Computed values

We ran rev-vdW-DF2 on EuK$_{2}$GeSe$_{5}$ [P2$_{1}$/c] and found that its atomic volume is 28.7 Å³ per atom. As measured, EuK2GeSe5 (P21/c) has a volume of 29.22 Å³/atom (167 K, diffraction). We ran r²SCAN, at 300 K with vibrations on V$_{2}$GeC [P6$_{3}$/mmc] and found that its atomic volume is 11.9 Å³ per atom. When chalcopyrite copper gallium selenide [I$\bar{4}$2d] is calculated with PET-OMat, Reuss's bound at 300 K, on a structure that the potential relaxed and DFT didn't, the bulk modulus B is 57 GPa. Measurements on it find a bulk modulus of 71 GPa (chalcopyrite). When rock-salt thorium monosulfide is calculated with HSE06+D3, the ΔH$_{f}$ is -2.14 eV per atom. When it is measured, the formation enthalpy is -2.071 eV/atom (cubic, 298 K). When orthoferrite ytterbium ferrite is calculated with HSEsol, the ΔH$_{f}$ is -2.66 eV per atom. We ran r²SCAN, Reuss's bound at 300 K on C15 ZrMo2 [Fd-3m] and found that its bulk modulus B is 194 GPa. As measured, it has a bulk modulus of 200.4 GPa (C15, sample with 5% Mo second phase, 0.7% porosity, ultrasonic velocities). We ran B3LYP on Na3WO4Cl [P4/nmm] and found that its calculated smallest direct band-gap energy E$_{g}$,dir is 6.51 eV. When wurtzite CdSe [P63mc] is calculated with vdW-DF2, the bulk modulus B is 38 GPa. Experiment gives it a bulk modulus of 53 GPa (wurtzite).